{"compound": "SnHf3O8", "space_group": "No. 115", "method": "SevenNet-l3i5 (machine-learned potential)", "formation energy [eV per atom]": -2.99}
{"compound": "InBN2", "space_group": "P-4m2", "method": "DFT-PBEsol", "unit cell dimension a [Å]": 2.919, "lattice constant c [Å]": 4.654, "crystal density [g/cm3]": 6.435, "mean NN distance [Å]": 1.776}
{"compound": "K2NiF4-type barium orthoplumbate", "system": "at 20 GPa", "experiment": "Ba2PbO4 (tetragonal, I4/mmm) at ambient pressure: band gap 1.7 eV (powder)", "method": "vdW-DF-C09", "calculated electronic band gap [eV]": 1.61}
{"compound": "B2 ruthenium aluminide", "space_group": "No. 221", "experiment": "volume 13.39 Å³/atom (diffraction)", "method": "DFT-PBEsol", "atomic volume [Å^3/atom]": 13.2}
{"compound": "Al3GaN4", "space_group": "No. 6", "experiment": "Al3GaN4 (alloy, P63mc): band gap 5.2 eV (film, doped, 295 K, photoluminescence)", "method": "GW (G₀W₀@PBE)", "calculated electronic band gap [eV]": 5.03}
{"compound": "Nb", "space_group": "Im-3m", "experiment": "volume 18.56 Å³/atom (diffraction)", "method": "DFT-PBEsol", "atomic volume [Å^3/atom]": 17.5}
{"compound": "AlGaN2", "space_group": "No. 160", "method": "PET-MAD-S 1.6 (machine-learned potential)", "remark": "without LO-TO splitting", "top zone-centre optical mode [cm-1]": 721}
{"compound": "InAl3AsBi3", "space_group": "No. 8", "system": "+2.4% biaxial strain in the (001) plane", "method": "DFT-PBEsol", "strain energy [meV per atom]": 7.453, "mean biaxial stress (tension positive) [GPa]": 1.596}